Computed values

crystal & symmetry & system & experiment & method & remark & result \\
\hline
PbPd$_{6}$Sb & Cm, no. 8 & - & - & MACE-MPA-0 (machine-learned potential) & - & bulk modulus B$_{0}$ 137 GPa \\
niccolite (nickel monoarsenide) & - & +1.5% biaxial strain in the (0001) plane & - & DFT-PBEsol & without LO-TO splitting & highest-frequency Γ mode without LO–TO splitting 312 cm-1 \\
Ti2TaIr & Ama2 & - & - & DFT-PBEsol & - & DOS within ~0.2 eV of E$_{F}$ 0.997 states/eV per atom \\
As$_{2}$NbTe$_{3}$ & P-3m1, no. 164 & - & - & DFT-HSE06 & - & calculated band gap 0.00 eV \\
AgTa$_{3}$ & Pm-3n, no. 223 & - & - & DFT-HSE06 & - & E$_{form}$ 0.29 eV atom⁻¹ \\
ZnSb$_{2}$O$_{6}$ (zinc antimonate) & C2/m, no. 12 & - & ZnSb2O6 (P42/mnm): volume 11.19 Å³/atom (diffraction) & DFT-r2SCAN & - & volume per atom 12.2 Å^3/atom \\
PbMg5Se4Te2 & P3m1 & - & - & DFT (LDA) & doubtful: it includes the strain energy of another functional's geometry & E$_{form}$ -0.92 eV atom⁻¹ \\
Pt$_{2}$Si$_{3}$ & P6$_{3}$/mmc, no. 194 & at 8 GPa & - & DFT-PBEsol & - & calculated band gap 0.00 eV \\
zircon-type scandium(III) phosphate & I4$_{1}$/amd, no. 141 & +2.4% uniaxial strain along [100] & - & DFT-r2SCAN & doubtful & conduction-band effective mass 4.43 m_e \\
vacancy-ordered double perovskite Br$_{6}$Rb$_{2}$Se & - & +1.2% uniaxial strain along [111] & - & DFT-r2SCAN & - & strain energy 0.292 meV/atom; σ (uniaxial, tension positive) 0.267 GPa \\
Ti3Ni5Al4 & Pmm2 & - & - & DFT-PBEsol & - & volume per atom 13.0 Å^3/atom \\
Ir$_{2}$Mo$_{3}$Nb$_{4}$ & P-3m1, no. 164 & - & - & DFT-PBEsol & - & DOS within ~0.2 eV of E$_{F}$ 0.897 states/eV per atom \\
Au$_{4}$Pd$_{2}$Ti & C2/m, no. 12 & - & - & PET-MAD-S 1.6 (machine-learned potential) & without LO-TO splitting & highest-frequency Γ mode without LO–TO splitting 208 cm-1 \\
C$_{5}$H$_{5}$N$_{3}$O & P-1, no. 2 & - & volume 9.62 Å³/atom (122 K, diffraction) & HSE06+D3(BJ) & - & volume per atom 9.6 Å^3/atom \\
PbSSeSn & Pm, no. 6 & - & - & rev-vdW-DF2 & - & volume per atom 26.9 Å^3/atom \\
Ta2WSiC4 & P3m1 & - & - & MS-B86bl & - & DOS within ~0.2 eV of E$_{F}$ 0.470 states/eV per atom \\